Computed values

Task: estimate the r2SCAN0 result for spinel MnFe2O4 (space group Fd-3m).
Answer: single-crystal elastic constant C33 248 GPa, single-crystal elastic constant C44 95.0 GPa and single-crystal elastic constant C66 95.0 GPa

Task: estimate the DFT (LDA) result for alpha-silver orthovanadate.
Answer: a-axis length 9.640 Å, cell length b 4.914 Å, unit-cell parameter c 9.906 Å and β 115.09 °
In experiments on it, a = 10.176, b = 4.978, c = 10.214 Å (single crystal, 100 K, single-crystal X-ray diffraction, on the paper's own axes).

Task: estimate the revPBE+D3 result for Pb3Bi(PO4)3 (space group Cc) (remark: it relaxed far from the starting structure).
Answer: computed band gap Eg 3.81 eV

Task: estimate the optB88-vdW result for PbCu2O2 (space group C2/c).
Answer: formation energy -0.85 eV atom⁻¹

Task: estimate the DD-r2SCANH with spin-orbit coupling result for CsCl-type TlBr (space group Pm-3m) (on the r2SCAN+rVV10 structure).
Answer: computed band gap Eg 2.31 eV
Experiment gives it a band gap of 2.7 eV.

Q: What does r2SCAN+D4 give for zinc-blende GaN (space group F-43m)?
A: The a-axis length is 4.483 Å.
As measured, it has a = 4.49 Å (zincblende).

Task: estimate the DFT-PBE result for monazite neodymium phosphate.
Answer: volume 12.6 Å³/atom
When it is measured, the volume is 12.14 Å³/atom (diffraction).

Task: estimate the revTPSS result for BaFeSi4O10 (space group P4/ncc).
Answer: single-crystal elastic constant C33 87.8 GPa, single-crystal elastic constant C44 16.0 GPa and single-crystal elastic constant C66 41.8 GPa

Q: What does rev-vdW-DF2 give for chalcopyrite copper aluminum diselenide?
A: The volume is 21.9 Å³/atom.
In experiments on CuAlSe2 (I-42d), the volume is 21.54 Å³/atom (diffraction).

Q: What does RPBE give for corundum (alumina)?
A: The computed Eg (direct) is 5.69 eV.
As measured, it has a band gap of 8.8 eV (α, 300 K).

Task: estimate the r2SCANh result for cubic barium yttrium tantalate.
Answer: volume 15.0 Å³/atom

Task: estimate the DFT-r2SCAN result for face-centered cubic iridium.
Answer: isotropic Young's modulus 594 GPa, single-crystal elastic constant C11 637 GPa, single-crystal elastic constant C12 253 GPa, single-crystal elastic constant C13 253 GPa, single-crystal elastic constant C33 637 GPa and single-crystal elastic constant C44 278 GPa
As measured, it has a Young's modulus of 517 GPa (polycrystal, annealed), a C11 of 599.47 GPa (single crystal, 298 K), a C12 of 242 GPa (fcc, 298 K) and a C44 of 256 GPa (fcc, 298 K).

Task: estimate the DFT (LDA) result for chalcopyrite zinc tin phosphide.
Answer: volume 21.7 Å³/atom

Task: estimate the revPBE+D3 result for alpha-cadmium phosphide.
Answer: volume 23.0 Å³/atom
Experimentally, Cd3P2 (Pn-3m) has a volume of 22.25 Å³/atom (diffraction).

Task: estimate the B3LYP result for Co3Sn2S2 (space group R-3m).
Answer: a-axis length 5.614 Å and unit-cell parameter c 13.535 Å
As measured, Co3Sn2S2 (R-3m) has a = 5.371 Å (rhombohedral).

Q: What does HSE06+D3 give for B1 cadmium oxide?
A: The zone-centre transverse optical phonon frequency is 274 1/cm.
Measurements on it find a zone-centre TO phonon of 270 cm⁻¹ (cubic).